{"compound": "NaLaRu2O6 (sodium lanthanum ruthenium oxide)", "space_group": "I-42m", "method": "PBE", "largest spin moment on one atom [μB]": 1.062}
{"compound": "cubic SnTiO3", "method": "PBEsol", "bulk modulus [GPa]": 193, "expt.": "SnTiO3 (R-3): bulk modulus 23 GPa (synchrotron powder diffraction in a diamond anvil cell to 19 GPa)"}
{"compound": "Hg2Sb2Te5", "space_group": "P3m1", "system": "P3m1 ordering, 43% unlike pairs", "method": "r²SCAN", "remark": "doubtful: it includes the strain energy of another functional's geometry", "energy relative to the P-3m1 order with 29% unlike pairs [meV/atom]": 34.65}
{"compound": "TiTaAg2 intermetallic", "space_group": "P2/m", "method": "EAM (force field)", "lowest optical phonon at the zone centre (negative if imaginary) [cm⁻¹]": -27.57}
{"compound": "ZrPtS2Se2", "system": "atomically thin sheet, uniaxial strain of +1.5% in the sheet plane, transverse to the shortest primitive vector", "method": "PBE", "transverse strain in the plane [%]": -0.266}
{"compound": "Mg6As3Bi", "space_group": "R-3m", "system": "+1.5% (0001) biaxial strain", "method": "PBEsol", "calculated band gap [eV]": 0.00}
{"compound": "baddeleyite-type titanium dioxide", "space_group": "P2_1/c", "method": "MACE-MPA-0 (machine-learned potential)", "volume [Å³/atom]": 10.0, "expt.": "volume 8.68 Å³/atom (diffraction)"}
{"compound": "CuSnO2 (copper tin oxide)", "space_group": "P4mm", "method": "LDA", "remark": "doubtful", "density of states within about 0.2 eV of the Fermi level [states/eV per atom]": 0.371}
{"compound": "TiReGe", "space_group": "P-62m", "system": "+1% uniaxial strain along [11-20]", "method": "r²SCAN", "calculated band gap [eV]": 0.00}
{"compound": "NbWSe4 (niobium tungsten selenide)", "space_group": "P-6m2", "method": "PET-MAD-S 1.6 (machine-learned potential)", "remark": "doubtful: it includes the strain energy of another functional's geometry", "energy of formation [eV/atom]": -0.79}
{"compound": "Lu2FeGa8", "space_group": "P4/mmm", "method": "PBE", "lattice constant a [Å]": 4.202, "lattice constant c [Å]": 11.06, "expt.": "a = 4.195, c = 11 Å (Ho2CoGa8 type)"}
{"compound": "CdAlInTe4 (cadmium aluminum indium telluride)", "space_group": "I-4", "method": "PET-MAD-S 1.6 (machine-learned potential)", "volume [Å³/atom]": 34.3}
{"compound": "PtSe2", "system": "sheet, +0.5% uniaxial strain in its plane, at right angles to a shortest lattice vector", "method": "PBEsol", "lowest optical phonon at the zone centre (negative if imaginary) [cm⁻¹]": 177.3}
{"compound": "Ca5As3H", "space_group": "P6_3/mcm", "system": "-1% (0001) biaxial strain", "method": "PBEsol", "hole mass (harmonic mean over directions) [m_e]": 0.163, "energy relative to the unstrained cell [meV/atom]": 2.174, "mean in-plane stress, positive in tension [GPa]": -1.518}
{"compound": "lanthanum", "space_group": "Im-3m", "system": "at a pressure of 2 GPa", "method": "SCAN", "volume [Å³/atom]": 35.7, "expt.": "La (Fm-3m) at ambient pressure: volume 37.03 Å³/atom (diffraction)"}
{"compound": "Y2MnCoO6 (yttrium manganese cobalt oxide)", "space_group": "P-6m2", "method": "r²SCAN", "remark": "not the ground state", "density of states within about 0.2 eV of the Fermi level [states/eV per atom]": 0.265, "spin polarisation near the Fermi level [%]": -81.08, "largest spin moment on one atom [μB]": 3.175}
{"compound": "Hf2Zr5N7 (hafnium zirconium nitride)", "space_group": "R-3m", "system": "-2.25% (0001) biaxial strain", "method": "PBEsol", "density of states within about 0.4 eV of the Fermi level [states/eV per atom]": 0.319}
{"compound": "Ge2Sb2Te5", "space_group": "P1", "system": "P1 order with 50% unlike pairs", "method": "PW91", "remark": "doubtful: it includes the strain energy of another functional's geometry", "energy relative to the Cm order [meV/atom]": -3.269}
{"compound": "HfNbO4", "space_group": "R-3m", "method": "MACE-MPA-0 (machine-learned potential)", "elastic constant C44 [GPa]": 154.7, "Poisson's ratio (Hill average)": 0.345, "longitudinal speed of sound in a polycrystal [km/s]": 6.806, "transverse speed of sound in a polycrystal [km/s]": 3.310, "elastic Debye temperature [K]": 501.4}
{"compound": "GaAl2As2Sb", "space_group": "P3m1", "system": "on the lattice of GaAl2P2Sb", "method": "HSE03", "calculated smallest direct gap [eV]": 0.948}
{"compound": "Hf2ZrS6 (hafnium zirconium sulfide)", "system": "atomically thin sheet", "method": "SCAN", "calculated band gap [eV]": 1.47}
{"compound": "HfZrCN", "space_group": "P3m1", "method": "PET-OMAD-S (machine-learned potential)", "remark": "without LO-TO splitting", "top optical phonon [cm-1]": 631}
{"compound": "TaWCN", "space_group": "R3m", "method": "WC", "density of states within about 0.2 eV of the Fermi level [states/eV per atom]": 0.317, "mean Fermi velocity [10⁵ m/s]": 6.738}
{"compound": "HfZrGe2 (hafnium zirconium germanide)", "space_group": "Cmmm", "system": "at a pressure of 5 GPa", "method": "PBE", "density of states within about 0.2 eV of the Fermi level [states/eV per atom]": 0.414, "mean Fermi velocity [10⁵ m/s]": 4.525}